Simulation summary

hexagonal ZrPdSi (space group P-62m, No. 189) by PET-OMat-S (machine-learned potential) => bulk modulus B0 150 GPa
cubic NaBa2RuO6 (space group Fm-3m, No. 225) by PBEsol => bulk modulus B0 93 GPa
rhombohedral Au2Cu3 (space group R-3m, No. 166) by PET-MAD-S 1.6 (machine-learned potential) => bulk modulus B0 118 GPa
cubic Li3AgF4 (space group Pm-3m, No. 221) by PBEsol => bulk modulus B0 68 GPa
monoclinic InGaAl2Se6 (space group Cm, No. 8) by r2SCAN+D3(BJ) => bulk modulus B0 36 GPa
Y8Ag2Ga (space group C2/m) by MACE-MPA-0 (machine-learned potential) => bulk modulus B0 53 GPa
tetragonal Mn3Co (space group P4/mmm, No. 123) by PBEsol (remark: doubtful) => bulk modulus B0 198 GPa
rhombohedral Cr3C2 (space group R-3c, No. 167) by MACE-MPA-0 (machine-learned potential) => bulk modulus B0 294 GPa; vs observed: Cr3C2 (Pnma): bulk modulus 292 GPa (powder, synchrotron XRD in a diamond anvil cell to 44.5 GPa)
monoclinic Y2CoIn2 (space group C2/m, No. 12) by PET-OMat-S (machine-learned potential) => bulk modulus B0 59 GPa
monoclinic CdHgSe2 (space group Cm, No. 8) by Stillinger-Weber (force field) => bulk modulus B0 53 GPa
tetragonal PdNi2Ge2Si (space group P4mm, No. 99) by HSE06 => bulk modulus B0 144 GPa
monoclinic Sr4CdCuP2As2 (space group Cm, No. 8) by SevenNet-0 (machine-learned potential) => bulk modulus B0 41 GPa
WHfTe3S (space group Cm) by rVV10 => bulk modulus B0 38 GPa
orthorhombic Cs2Rb2Na8As3P (space group Fmm2, No. 42) by SevenNet-0 (machine-learned potential) (remark: doubtful: it relaxed to a cell whose proportions differ from the given one's by over 8%) => bulk modulus B0 12 GPa
rhombohedral BaZrP2 (space group R-3m, No. 166) by PBEsol => bulk modulus B0 77 GPa
tetragonal CaLaCo4P4 (space group P4/mmm, No. 123) by PBEsol => bulk modulus B0 124 GPa
monoclinic Co2Hf3Ge4 (space group C2/m, No. 12) by PBEsol => bulk modulus B0 158 GPa
tetragonal Ca2RhAgN (space group P4/mmm, No. 123) by MACE-MPA-0 (machine-learned potential) => bulk modulus B0 70 GPa
tetragonal Zr2Ga (space group I4/mcm, No. 140) by PBEsol => bulk modulus B0 115 GPa
monoclinic LiCu2TaSe3S (space group Cm, No. 8) by SevenNet-0 (machine-learned potential) => bulk modulus B0 19 GPa
monoclinic Hf2SnSSe5 (space group Cm, No. 8) by SevenNet-0+D3(BJ) (machine-learned potential) => bulk modulus B0 30 GPa
orthorhombic Rb2VCl3F (space group Immm, No. 71) by PBEsol (remark: not the ground state) => bulk modulus B0 30 GPa
tetragonal V8Pt (space group I4/mmm, No. 139) by MEAM (force field) => bulk modulus B0 167 GPa
monoclinic Ag2SiTe3 (space group P21/c, No. 14) by PET-OMAD-S (machine-learned potential) => bulk modulus B0 34 GPa